Computed values

Crystal; Space group; Functional; Remark; Result; observed
wulfenite (lead molybdenum oxide); No. 88; r2SCAN+D3; D3 may have made this false; bulk modulus B 77 GPa; bulk modulus = 64 GPa (scheelite type, high-pressure unit-cell compression)
BiO(IO3); Pca21; SCAN; -; theoretical bandgap 2.69 eV; optical gap = 3.2 eV (powder, indirect, hydrothermal 24 h, 30 nm crystallites, diffuse reflectance Tauc plot)
tetragonal Th3Si2; No. 127; BLYP; -; ΔHf -0.54 eV atom⁻¹; formation enthalpy = -279.6 kJ/mol (298 K)
Na3VB6O13; P212121; HSE06+D3; -; theoretical minimum direct band gap 5.32 eV; -
cubic cadmium(II) telluride; -; rev-vdW-DF2; -; TO(Γ) frequency 136 cm-1; zone-centre TO phonon = 140.7 cm⁻¹ (300 K)
trigonal barium nickel tantalate; No. 164; PBE0; in its own antiferromagnetic order; net spin moment 0.00 μ_B/atom; -
eitelite Na2Mg(CO3)2; -; vdW-DF3-opt2; -; volume per atom 10.4 Å^3/atom; volume = 10.54 Å³/atom (diffraction)
anti-CdCl2-type yttrium hypocarbide; -; PBEsol; -; ΔHf -0.33 eV atom⁻¹; -
monoclinic calcium gadolinium oxoborate; No. 8; HSE06+D3; -; "cell length a 8.019 angstrom; b-axis length 15.877 angstrom; lattice parameter c 3.522 angstrom; β 101.26 deg"; a = 8.105, b = 16.032, c = 3.56 Å (295 K, powder XRD, on the paper's own axes)
AgSbO3; Fd-3m; PBE+D3; -; volume per atom 13.9 Å^3/atom; volume = 13.44 Å³/atom (298 K, diffraction)
stannite-type copper cobalt tin sulphide; -; HSE06; -; volume per atom 20.0 Å^3/atom; volume = 19.63 Å³/atom (diffraction)
orthorhombic bismuth tetrathiophosphate; No. 73; PBE0; -; ΔHf -0.34 eV atom⁻¹; -